DFT results

crystal & space group & system & functional & remark & result & experiment \\
\hline
SnSi$_3$ & R3m & (0001)-plane biaxial strain: -0.8% & HSE & - & computed lowest direct bandgap 1.068 eV & - \\
Ca$_3$AsBrCl$_2$ & P4/mmm & - & HSE & - & m$_e$* 0.41 m0 & - \\
In$_2$Cu$_2$Co$_2$TiZr & P$\bar{4}$m2 & +1.6% biaxial strain in (110), no Poisson relaxation & HSE & - & density of electronic states g(E) within roughly 0.2 eV on either side of the Fermi level 0.707 states/eV per atom; E(ε) − E(0) 7.187 meV per atom; half-trace of the in-plane stress tensor (compression negative) 4.596 GPa & - \\
Ag$_2$BaS$_2$ & I4$_1$/amd & - & r²SCAN & - & mean atomic volume 26.8 A^3/atom & Ag2BaS2 (P-3m1): volume 23.97 Å³/atom (diffraction) \\
HfTaCN & R3m & - & r²SCAN & doubtful & phonon-limited in-plane resistivity ρ$_{ab}$ at room temperature 20.85 μΩ cm & - \\
YZrCu2Ga2 & P-6m2 & - & r²SCAN & - & unit cell dimension a 4.225 Å; c 6.953 Å; crystal density 6.900 g/cm3; mean nearest-neighbor separation 2.612 Å & - \\
CaYIr2 & P4/mmm & - & HSE & doubtful & Fermi-surface average of v$_F$ 6.914 10⁵ m/s & - \\
Pb$_3$Ge$_5$ & Pmm2 & - & OFR2 & - & density of electronic states g(E) within roughly 0.2 eV on either side of the Fermi level 0.149 states/eV per atom & - \\
CaFr$_2$H$_4$ & I4/mmm & - & r²SCAN & - & harmonic mean of the directional hole effective masses 0.928 m0 & - \\
Sr$_2$N$_2$Cl & C2/c & - & HSE & doubtful: a missing or small moment may come from starting with too little spin, or none & density of electronic states g(E) within roughly 0.4 eV on either side of the Fermi level 0.146 states/eV per atom & - \\
wurtzite MgSe & P63mc & -0.75% biaxial strain in the (11-20) plane & r²SCAN+rVV10 & - & E(ε) − E(0) 0.631 meV per atom; half-trace of the in-plane stress tensor (compression negative) -0.510 GPa & - \\
AlGaB$_3$N$_5$ & R3m & P = 10 GPa & HSE & - & unit cell dimension a 2.762 Å; c 34.17 Å; crystal density 4.395 g/cm3; mean nearest-neighbor separation 1.605 Å; minimum first-shell coordination distance d$_{min}$ of B 1.490 Å; maximum distance from B to its first-shell neighbors 1.675 Å & - \\
Ga$_2$BN$_2$Sb & Cm & - & PET-OMat-S (machine-learned potential) & - & heat of formation -0.21 eV/atom & - \\
PSI & C2/m & - & r²SCAN+D3(BJ) & - & average nearest-neighbor distance at the 3-coordinate P site 2.346 Å & - \\
NaMgAsO4 & I-4 & - & r²SCAN & - & computed band gap E$_g$ 4.66 eV & - \\
SnBaSSe & Pmm2 & same cell size and shape as SrSnSSe & GGA-PBEsol & - & computed lowest direct bandgap 0.225 eV & - \\
CoGaK$_2$O$_4$ & Pm & same cell size and shape as K$_2$AuCoO$_4$ & HSE & - & ω$_{max}$(Γ) of the simulation cell 656.3 cm⁻¹; highest spin moment of any atom 1.842 Bohr magnetons & - \\
In$_2$CdSiP$_4$ & I$\bar{4}$2m & - & r²SCAN & - & m$_e$* 0.14 m0 & - \\
RuCuAg$_2$ & P4mm & - & MACE-MPA-0 (machine-learned potential) & - & lowest optical-branch frequency at the BZ center (negative for an imaginary mode) 77.63 cm⁻¹ & - \\
wurtzite cadmium monosulfide & - & - & PET-MAD-S 1.6+D3(BJ) (machine-learned potential) & - & κ$_l$,avg (300 K) 11.24 W m-1 K-1; 300 K lattice thermal conductivity (LTC) transverse to the c axis 10.84 W m-1 K-1; c-axis lattice thermal conductivity at room temperature 12.04 W m-1 K-1; directionally averaged lattice thermal conductivity at room temperature without isotope scattering 11.76 W m-1 K-1 & thermal conductivity 0.16 W/(cm K) (283 K), thermal conductivity 14 W/(m K) (greenockite, in the basal plane), thermal conductivity 0.2 W/(cm K) (wurtzite, along c) \\
Be$_2$HgCd$_2$Te$_5$ & R3m & - & r²SCAN & - & m$_e$* 0.12 m0 & - \\
NbTaAgLiO$_6$ & R3 & - & GGA-PBEsol & - & static dielectric constant κ 57.4 & - \\
Mo3W3Pt2 & R32 & - & WC & - & heat of formation -0.06 eV/atom & - \\
Rh2Ni4In2BC & I4/mmm & - & SevenNet-l3i5 (machine-learned potential) & without LO-TO splitting & maximum zone-center phonon frequency (no LO-TO splitting) 683 cm⁻¹ & - \\